HSE predicts that In3PAsSb (Cm) has a calculated E_gap of 0.4 eV.
HSE gives HgZn₃TeS₃ (No. 8) a calculated E_gap of 1.2 eV.
r²SCAN predicts that RbYIn2Br6 (R3) (on the lattice of RbYIn2Cl6) has a calculated E_gap of 3.1 eV.
B3LYP predicts that MgZn₄Se₃Te₂ (No. 160) has a calculated E_gap of 1.8 eV.
AM05 gives TaNbFe (No. 74) a calculated E_gap of 0.0 eV.
M06 predicts that K₂PtS₂ (No. 71) (+3% (010) biaxial strain) has a calculated E_gap of 3.4 eV.
optB88-vdW predicts that TiAgCuSn (No. 216) (constrained to the TiRhCuSn lattice) has a calculated E_gap of 0.0 eV.
r2SCAN+D3(BJ) predicts that ordered Sr₀.₈Ca₀.₂O (No. 87) has a calculated E_gap of 3.9 eV.
optB88-vdW gives BaHfP2O8 (C2/m) (+1.5% uniaxial strain along [001], other dimensions held) a calculated E_gap of 5.0 eV.
AM05 gives high-pressure clinoenstatite (MgSiO3) (C2/c) (-2.25% biaxial strain in the (001) plane) a calculated E_gap of 4.7 eV. As measured, unstrained MgSiO3 (enstatite, Pbca) has a band gap of 8.8 eV (300 K, normal-incidence specular reflectance).
LDA (VWN) gives SrMgPCl (P3m1) a calculated E_gap of 2.0 eV.
HSE predicts that CuSi₂P₃ (No. 8) has a calculated E_gap of 0.3 eV.
optB88-vdW gives ordered In₀.₈Ga₀.₂N (No. 44) a calculated E_gap of 0.0 eV. As measured, In0.8Ga0.2N (alloy, P63mc) has a band gap of 0.98 eV (film, 10 K, photoluminescence).
HSE gives Ca₆Se₃S₂ (No. 12) a calculated E_gap of 0.8 eV.
DFT-LDA predicts that Sc₆Ga₂N (No. 225) ((001) plane strained biaxially by +1%, remaining dimensions unchanged) has a calculated E_gap of 0.0 eV.
N12 predicts that YAl₂Ga₂ (No. 139) has a calculated E_gap of 0.0 eV.
WC gives GeSiC (Imm2) (+3% uniaxial strain along [100]) a calculated E_gap of 0.0 eV.
PBEsol+SOC predicts that ordered MoGe₀.₂₅Sn₀.₇₅ (No. 215) has a calculated E_gap of 0.0 eV.
vdW-DF3-opt2 predicts that Mg₃CdTeS₃ (No. 160) has a calculated E_gap of 1.5 eV.
BLYP gives CaMg₂La (No. 225) a calculated E_gap of 0.0 eV.
HSE predicts that CdZn₂OTe₂ (No. 44) has a calculated E_gap of 0.6 eV.
LDA (VWN) gives CaScS₂ (No. 194) a calculated E_gap of 0.0 eV.
rSCAN gives MgZrTeO₆ (No. 149) (+3% (112̄0) biaxial strain) a calculated E_gap of 3.1 eV.
r²SCAN predicts that ZrMoN (No. 129) (uniaxial strain ε = -1% along [110]) has a calculated E_gap of 0.0 eV.
HSE predicts that YCoSi₂ (No. 63) (constrained to the LaCoSi₂ lattice) has a calculated E_gap of 0.0 eV.
SCAN0 gives Cs₂Na₂SeTe (No. 99) a calculated E_gap of 3.7 eV.
DD-PBE0 gives AsTaO4 (Cm) a calculated E_gap of 4.3 eV.
MN15 gives 4H-zinc monosulfide (+2.4% (0001) biaxial strain) a calculated E_gap of 4.7 eV. Experimentally, unstrained ZnS (4H, P63mc) has a band gap of 3.85 eV.
r²SCAN predicts that CdMg₇S₅Se₃ (No. 156) has a calculated E_gap of 2.9 eV.
rVV10 gives Bi4Sb2S3 (P-3m1) a calculated E_gap of 0.3 eV.
r²SCAN gives Zn₅Cu₄ (No. 139) a calculated E_gap of 0.0 eV.
evGW@r2SCAN gives Ti₄IrRh₃Sb₄ (No. 215) a calculated E_gap of 1.4 eV.